DFT results

DFT (PBEsol) gives SnGeSi₂O₈ (P1) (+1.5% uniaxial strain parallel to [001]) a calculated energy band gap of 3.39 eV.
DFT (LDA) predicts that WMoS₄ (Pm) (biaxially strained by +0.5% in the (001) plane) (remark: doubtful) has an electron effective mass of 0.60 m_e.
Experiment gives TiO2 (P42/mnm) a volume of 10.40 Å³/atom (diffraction). PET-OMat-S (machine-learned potential) predicts that TiO2 (P6222) has a volume of 20.2 Å3/atom.
revPBE predicts that InAl₂Sb₃ (Cm) (Cm atomic arrangement with 50% mixed pairs) has a calculated energy band gap of 0.64 eV.